- BaAl5 in P6/mmm: r2SCAN, from the Fermi surface mean plasma frequency 5.79 eV
- Ni₅Ta in Cmmm: r²SCAN energy of formation -0.20 eV per atom
- MoAs in P-6m2: r²SCAN bulk modulus 196 GPa
- Bi₃Sr₄ in I4̄3d: r²SCAN bulk modulus 31 GPa
- Na3Y(CO3)3 in Ama2: r2SCAN+rVV10 volume 11.6 Å³ per atom [experiment: volume 11.75 Å³/atom (293 K, diffraction)]
- Hf₃NZr₆ in Cmc2₁: r²SCAN density 8.61 g/cm³, energy above competing phases 24 meV/atom, cohesive energy 6.23 eV/atom, states at Fermi level 0.67 per eV per atom
- C4O2S4 in P21/c: r2SCAN+rVV10 bulk modulus 13 GPa
- Lu₂Hf₂O₇ (lutetium hafnate) in C2/m: r²SCAN volume 15.6 Å³ per atom
- FSbSe₂Sr in P4/nmm: vdW-DF3-opt2 net moment 0.00 μB per atom
- Ba₂In₂Sb₃ in C2/m: r2SCAN+rVV10 energy of formation -0.81 eV per atom
- Na₅O₄Y in Immm: r²SCAN bulk modulus 60 GPa
- GaSmTe₂ in R3̄m: HSE06+D3 density 6.59 g/cm³, energy above competing phases 127 meV/atom
- LaYO3 in Ibca: derived from a search for surface states (r2SCAN) share of the crystal's semilocal gap that the face keeps 78 %
- (010) CoFe₅Ge₆ surface in P2/m: RPBE adsorption energy of O by RPBE 0.19 eV, adsorption energy of C by RPBE 2.71 eV, adsorption energy of C less that of O by RPBE 2.53 eV
- (101̄2) AsSSc₂ surface in P6₃/mmc: r²SCAN work function 2.99 eV
- (0001) CaNiO₈Pd₃ surface in R3̄m: the study of adsorption in HSE06+D4 (starting from r2SCAN's structures) adsorption energy of H by HSE06+D4 -1.07 eV
- Na6HgBi5 in Cmmm: r2SCAN+rVV10 bulk modulus 31 GPa
- BaBi₃ in Pm3̄m: r²SCAN shear modulus 17 GPa, Young's modulus 44 GPa
- (131) Se₂SnY₃ surface in C2/m: r²SCAN work function 3.22 eV
- (101) GaNdNi surface in Pnma, spin-paired calculation: r²SCAN surface energy 0.97 J/m²
- Sc₂(SeO₃)₃ (scandium selenite) in P6₃/m: r2SCAN+rVV10 density 3.68 g/cm³, energy above competing phases -16 meV/atom, cohesive energy 4.99 eV/atom
- NaCl·2H2O in P21/c: r2SCAN+rVV10 bulk modulus 23 GPa
- cubic lead zirconate in Pm3̄m: r²SCAN net moment 0.00 μB per atom
- AgAu(CN)4 in P2/c: r²SCAN volume 19.6 Å³ per atom
- Lu₂O₃ (lutetium oxide) in Ia3̄, (111) surface: r²SCAN ionization potential 5.68 eV
- ordered Mg₀.₂₅Zn₀.₇₅O in P4̄3m: r²SCAN energy of formation -1.94 eV per atom
- YInO3 in R-3: r²SCAN energy of formation -2.81 eV per atom
- TlGaTe2 in I4/mcm: r2SCAN+rVV10 net moment 0.00 μB per atom
- Bi₄La₂O₉ in C2: r2SCAN+rVV10 bulk modulus 87 GPa
- Cu₄ScSn in F4̄3m: r²SCAN volume 14.5 Å³ per atom
- Al₂O₁₁Te₄ in P1: r2SCAN+D4 volume 16.2 Å³ per atom
- (101̄0) BaCl₆Cs₄ surface in R3̄c: r2SCAN+rVV10 surface energy 0.26 J/m²